First-principles data

crystal, symmetry, observed, functional, remark, result
cubic TiFe2Zn, "Fm-3m, #225", -, r²SCAN, -, maximum local magnetic moment 2.75 Bohr magnetons; saturation magnetic polarisation Js 0.84 T; magnitude of the spin polarization at the Fermi level 30 %
monoclinic Na3CaNi4O8, "C2/m, #12", -, r²SCAN, the magnetic order is undecided, maximum local magnetic moment 1.60 Bohr magnetons; saturation magnetic polarisation Js 0.36 T; magnitude of the spin polarization at the Fermi level 100 %; E(lowest non-FM order) − E(FM) 1 meV per magnetic atom
tetragonal Ti2FeCoSb2, "P-4m2, #115", -, PBE, -, maximum local magnetic moment 1.05 Bohr magnetons; saturation magnetic polarisation Js 0.10 T; magnitude of the spin polarization at the Fermi level 72 %; E(lowest non-FM order) − E(FM) 6 meV per magnetic atom
cubic Co3Sb4O6F6, "I-43m, #217", -, r²SCAN, -, maximum local magnetic moment 2.57 Bohr magnetons; saturation magnetic polarisation Js 0.00 T; E(lowest non-FM order) − E(FM) -62 meV per magnetic atom
tetragonal ThMnGa3, "P42/mmc, #131", -, r²SCAN, -, maximum local magnetic moment 3.65 Bohr magnetons; saturation magnetic polarisation Js 0.42 T; magnitude of the spin polarization at the Fermi level 10 %; E(lowest non-FM order) − E(FM) 28 meV per magnetic atom
Sc2MnSi2, P4/mbm, -, r²SCAN, -, maximum local magnetic moment 3.46 Bohr magnetons; saturation magnetic polarisation Js 0.00 T; magnitude of the spin polarization at the Fermi level 0.0 %; E(lowest non-FM order) − E(FM) -98 meV per magnetic atom
C15 ZrFe2, "Fd-3m, #227", "ordered moment 2.11 μB (single crystal, for Fe, 4.2 K, polarized and unpolarized neutron diffraction), saturation moment per atom 1.047 μB (4.2 K, saturation magnetization)", r²SCAN, -, maximum local magnetic moment 2.51 Bohr magnetons; saturation magnetic polarisation Js 0.93 T; magnitude of the spin polarization at the Fermi level 11 %; E(lowest non-FM order) − E(FM) 100.5 meV per magnetic atom
tetragonal FeZn, "P4/mmm, #123", -, r²SCAN, -, maximum local magnetic moment 2.73 Bohr magnetons; saturation magnetic polarisation Js 1.17 T; magnitude of the spin polarization at the Fermi level 38 %; E(lowest non-FM order) − E(FM) 48.9 meV per magnetic atom
hexagonal Ti5Sb3, "P63/mcm, #193", -, PBEsol, the magnetic order is undecided, maximum local magnetic moment 0.17 Bohr magnetons; saturation magnetic polarisation Js 0.06 T; magnitude of the spin polarization at the Fermi level 13 %; E(lowest non-FM order) − E(FM) 1 meV per magnetic atom
PaMn2P2, I4/mmm, -, r²SCAN, -, maximum local magnetic moment 2.34 Bohr magnetons; saturation magnetic polarisation Js 0.00 T; magnitude of the spin polarization at the Fermi level 0.0 %; E(lowest non-FM order) − E(FM) -28 meV per magnetic atom
tetragonal Ba7Rh2O11, "I4/mmm, #139", -, r²SCAN, the magnetic order is undecided, maximum local magnetic moment 0.57 Bohr magnetons; saturation magnetic polarisation Js 0.00 T; magnitude of the spin polarization at the Fermi level 0.0 %; E(lowest non-FM order) − E(FM) 0.0 meV per magnetic atom
orthorhombic K2V2O5, "Fdd2, #43", -, r²SCAN, -, maximum local magnetic moment 0.70 Bohr magnetons; saturation magnetic polarisation Js 0.15 T; magnitude of the spin polarization at the Fermi level 100 %; E(lowest non-FM order) − E(FM) 27 meV per magnetic atom